Computed values

MACE-MPA-0 (machine-learned potential) run on Ti₂Pd₂AlSb [I4̄2d] finished: atomic volume = 18.9 Å³/atom
HSE06 run on TiIr₂ [Pnma] finished: atomic volume = 14.4 Å³/atom
MACE-MPA-0 (machine-learned potential) run on RuCo₄Rh₄ [Cm] finished: atomic volume = 13.0 Å³/atom
r2SCAN run on Cd₂ZrScBi₂ [P4̄m2] finished: atomic volume = 25.8 Å³/atom
PBEsol run on HfZrAu₁₀Ag₄ [Cmmm] finished: atomic volume = 17.3 Å³/atom
PBEsol run on Ba₃Zn₂P₄ [C2/m] finished: atomic volume = 24.9 Å³/atom
r2SCAN run on Li4AlGa3Se8 [I-4m2] finished: atomic volume = 23.0 Å³/atom
PET-MAD-S 1.6 (machine-learned potential) run on HgPbSn₄TeSSe₄ [Cmmm] finished: atomic volume = 27.6 Å³/atom
r2SCAN run on Rh₂NiInB [P4/mmm] finished: atomic volume = 13.1 Å³/atom
MS0 run on Fr3KBr4 [Cmmm] finished: atomic volume = 48.0 Å³/atom
r2SCAN run on Al₃GaSb₂As₂ [Amm2] finished: atomic volume = 27.3 Å³/atom
PBEsol run on Ni₃Bi₂Te₂ [C2/m] finished: atomic volume = 20.2 Å³/atom
SevenNet-0 (machine-learned potential) run on Fe₄Pt₂Pd₂GaSi₂Ge [I4mm] finished: atomic volume = 13.2 Å³/atom
AM05 run on Sc2TaNbO8 [Immm] finished: atomic volume = 11.8 Å³/atom
HSE06 run on Ba2IrGa [R3m] finished: atomic volume = 37.8 Å³/atom
MACE-MPA-0 (machine-learned potential) run on V₃Cr₂W₃ [Fmmm] finished: atomic volume = 14.2 Å³/atom
mBEEF run on BaMgAsH [P3m1] finished: atomic volume = 22.9 Å³/atom
PET-MAD-S 1.6 (machine-learned potential) run on Zr3Pd4As4 [I-42m] finished: atomic volume = 19.7 Å³/atom
LDA run on CsNaCuP [P2₁/m] finished: atomic volume = 26.1 Å³/atom
PBEsol run on Ag₂PbMnCl₆ [R3̄] finished: atomic volume = 25.0 Å³/atom
PET-OMat-S (machine-learned potential) run on In₂Se [Cmcm] finished: atomic volume = 28.7 Å³/atom
MACE-MPA-0 (machine-learned potential) run on InAl₂PAs₂ [C2/m] finished: atomic volume = 19.3 Å³/atom
r2SCAN run on LaAuGa₂ [Cmcm] finished: atomic volume = 21.0 Å³/atom
r2SCAN run on KReCl₅F [I4mm] finished: atomic volume = 37.3 Å³/atom
r2SCAN run on AgAu₂Sn [Cmc2₁] finished: atomic volume = 20.0 Å³/atom
MACE-MPA-0 (machine-learned potential) run on GdCu₂Si₂ [I4/mmm] finished: atomic volume = 16.2 Å³/atom; vs lab value: volume 15.37 Å³/atom (diffraction)
PBEsol run on CaZrV₂O₈ [I4̄m2] finished: atomic volume = 12.5 Å³/atom
MACE-MPA-0 (machine-learned potential) run on Mg3La2Pd2 [C2/m] finished: atomic volume = 24.2 Å³/atom
MACE-MPA-0 (machine-learned potential) run on Hf₄PtCu [P2/m] finished: atomic volume = 19.2 Å³/atom
PBEsol run on Ti₄Au₄AlIn₃ [Imm2] finished: atomic volume = 17.5 Å³/atom
HSEsol run on D019 WIr3 [P63/mmc] finished: atomic volume = 14.0 Å³/atom; vs lab value: volume 14.35 Å³/atom (diffraction)
PBEsol run on Nb₃WCo₂ [P4/mmm] finished: atomic volume = 14.8 Å³/atom